## tetragonal dimanganese boride
r²SCANh results
Mn spin magnetic moment ms: 3.17 μB
B spin magnetic moment ms: 0.00 μB

## K3NaSn3Se8 (P4/nbm)
r²SCANh results
computed energy gap: 2.50 eV
lab value: K3NaSn3Se8 (tetragonal): band gap = 2.2 eV

## FeGa3 (iron trigallide) (P4_2/mnm)
RPBE results
a-axis lattice constant: 6.320 Å
unit-cell edge length c: 6.638 Å
lab value: a = 6.253, c = 6.546 Å (1.5 K, neutron powder diffraction)

## karrooite (MgTi2O5) (Cmcm)
vdW-DF3-opt2 results
single-crystal elastic constant C33: 253 GPa
single-crystal elastic constant C44: 77.6 GPa
single-crystal elastic constant C66: 51.5 GPa